Simulation summary

GGA-PBEsol gives fcc K an elastic tensor component C44 of 2.78 GPa and a Poisson's ratio ν_H in the Hill approximation of 0.344. Experimentally, K (bcc, Im-3m) has a Poisson's ratio of 0.35 (298 K, annealed). GGA-PBEsol predicts that Ga3As2Sb (I-4m2) has an elastic tensor component C44 of 46.08 GPa, a Poisson's ratio ν_H in the Hill approximation of 0.249, an estimated Vickers hardness (empirical correlation) of 5.578 GPa, a polycrystalline longitudinal elastic wave velocity v_l of 4.523 km s⁻¹, a polycrystalline shear wave velocity of 2.614 km s⁻¹ and a Debye characteristic temperature from elastic data of 297.0 K. SevenNet-l3i5 (machine-learned potential) gives rhombohedral Ru5Ir (R32) an elastic tensor component C44 of 95.45 GPa, a Poisson's ratio ν_H in the Hill approximation of 0.367, a polycrystalline longitudinal elastic wave velocity v_l of 5.665 km s⁻¹, a polycrystalline shear wave velocity of 2.600 km s⁻¹ and a Debye characteristic temperature from elastic data of 361.6 K. PET-OMAD-S (machine-learned potential) gives gamma-TiCu (P4/nmm) an elastic tensor component C44 of 93.96 GPa, a Poisson's ratio ν_H in the Hill approximation of 0.298, a polycrystalline longitudinal elastic wave velocity v_l of 5.677 km s⁻¹, a polycrystalline shear wave velocity of 3.045 km s⁻¹ and a Debye characteristic temperature from elastic data of 421.9 K. Experiment gives Cu0.5Ti0.5 (alloy, amorphous) a Debye temperature of 326 K (calorimetric, melt-spun ribbon, from low-temperature T^3 term, pulse calorimetry). Experiment gives TiCu (amorphous) a Poisson's ratio of 0.36 (293 K). PET-OMAD-S (machine-learned potential) predicts that bromellite (BeO) has an elastic tensor component C44 of 121.8 GPa, a Poisson's ratio ν_H in the Hill approximation of 0.222, a polycrystalline longitudinal elastic wave velocity v_l of 11.51 km s⁻¹, a polycrystalline shear wave velocity of 6.883 km s⁻¹ and a Debye characteristic temperature from elastic data of 1193 K. When it is measured, the C44 is 153 GPa (bromellite, 298 K), the Poisson's ratio is 0.201 (isotropic average of measured elastic constants), the longitudinal speed of sound is 12.16 km/s (298 K), the transverse speed of sound is 7.345 km/s (bromellite, polycrystal, 298 K, ultrasonic interferometry) and the Debye temperature is 1261.8 K (wurtzite, 298 K, from elastic constants, Hill average of single-crystal constants, ultrasonic pulse). r²SCAN gives TiNbMoRh (F-43m) an elastic tensor component C44 of 73.36 GPa, an orientationally averaged unscreened plasma frequency of 4.020 eV, a bulk resistivity × MFP, directional mean of 15.11 10⁻¹⁶ Ω m², a Poisson's ratio ν_H in the Hill approximation of 0.309, a polycrystalline longitudinal elastic wave velocity v_l of 6.159 km s⁻¹ and a polycrystalline shear wave velocity of 3.235 km s⁻¹. PET-OMAD-S (machine-learned potential) gives tetragonal NaZnAs (P4/nmm) an elastic tensor component C44 of 21.22 GPa, a Poisson's ratio ν_H in the Hill approximation of 0.261, a polycrystalline longitudinal elastic wave velocity v_l of 3.934 km s⁻¹, a polycrystalline shear wave velocity of 2.237 km s⁻¹ and a Debye characteristic temperature from elastic data of 272.8 K. PET-OMAD-S (machine-learned potential) predicts that tetragonal CdZnO2 (P-4m2) has an elastic tensor component C44 of 32.88 GPa, a Poisson's ratio ν_H in the Hill approximation of 0.406, a polycrystalline longitudinal elastic wave velocity v_l of 4.946 km s⁻¹, a polycrystalline shear wave velocity of 1.965 km s⁻¹ and a Debye characteristic temperature from elastic data of 276.3 K. MACE-MPA-0 (machine-learned potential) gives trigonal HfNbC2 (P-3m1) an elastic tensor component C44 of 95.84 GPa, a Poisson's ratio ν_H in the Hill approximation of 0.301, a polycrystalline longitudinal elastic wave velocity v_l of 6.300 km s⁻¹, a polycrystalline shear wave velocity of 3.364 km s⁻¹ and a Debye characteristic temperature from elastic data of 481.6 K. PET-OMAD-S (machine-learned potential) predicts that rhombohedral TlBiS2 (R-3m) (external pressure of 6 GPa) has an elastic tensor component C44 of 53.73 GPa, a Poisson's ratio ν_H in the Hill approximation of 0.334, a polycrystalline longitudinal elastic wave velocity v_l of 3.601 km s⁻¹, a polycrystalline shear wave velocity of 1.800 km s⁻¹ and a Debye characteristic temperature from elastic data of 210.1 K. MACE-MPA-0+D3(BJ) (machine-learned potential) predicts that rhombohedral MgGeO3 (R-3c) has an elastic tensor component C44 of 52.99 GPa, a Poisson's ratio ν_H in the Hill approximation of 0.268, a polycrystalline longitudinal elastic wave velocity v_l of 6.737 km s⁻¹, a polycrystalline shear wave velocity of 3.792 km s⁻¹ and a Debye characteristic temperature from elastic data of 564.4 K. When MgGeO3 (ilmenite structure, R-3) is measured, the longitudinal speed of sound is 7.97 km/s (polycrystal) and the transverse speed of sound is 4.21 km/s (polycrystal). MACE-MPA-0 (machine-learned potential) gives tetragonal WTaGe2Si2 (P4/mmm) an elastic tensor component C44 of 112.0 GPa, a Poisson's ratio ν_H in the Hill approximation of 0.232, a polycrystalline longitudinal elastic wave velocity v_l of 5.600 km s⁻¹, a polycrystalline shear wave velocity of 3.309 km s⁻¹ and a Debye characteristic temperature from elastic data of 444.1 K.